{"formula": "Cu3AsS4", "sg": "No. 215", "case": "under biaxial strain of +1% in the (111) plane", "xc": "PET-MAD-S 1.6 (machine-learned potential)", "cell volume per atom [Å3/atom]": 18.4, "observed": "unstrained Cu3AsS4 (Pmn21): volume = 18.37 Å³/atom (diffraction)"}
{"formula": "MoCu6Zn", "sg": "No. 123", "xc": "HSE06", "lowest zone-center optical phonon frequency (negative if imaginary) [cm⁻¹]": 116.7}
{"formula": "cubic strontium fluoride", "case": "under +1.5% shear between [001] and [110]", "xc": "HSE06", "calculated direct gap E_g,dir [eV]": 9.093}
{"formula": "Ag5Cu3", "sg": "No. 123", "xc": "EAM (force field)", "Voigt–Reuss–Hill shear modulus [GPa]": 29.71, "Young's modulus (Voigt–Reuss–Hill average) [GPa]": 82.09, "stiffness matrix element C11 [GPa]": 152.3, "stiffness matrix element C12 [GPa]": 81.91, "stiffness matrix element C13 [GPa]": 111.5, "stiffness matrix element C33 [GPa]": 126.7}
{"formula": "Nb3VP4", "sg": "No. 156", "xc": "r2SCAN", "formation energy from the elements [eV per atom]": -0.85}
{"formula": "BaPbS2", "sg": "No. 6", "case": "cell parameters taken from BaSnS2", "xc": "PBEsol", "remark": "without LO-TO splitting", "maximum zone-center phonon frequency (no LO-TO splitting) [cm⁻¹]": 252}
{"formula": "Hg2B", "sg": "No. 164", "xc": "PBEsol+D3", "DOS within ~0.2 eV of E_F [states/eV per atom]": 0.361}
{"formula": "KNa2Au3SbAs", "sg": "No. 160", "xc": "PBEsol", "formation energy from the elements [eV per atom]": -0.39}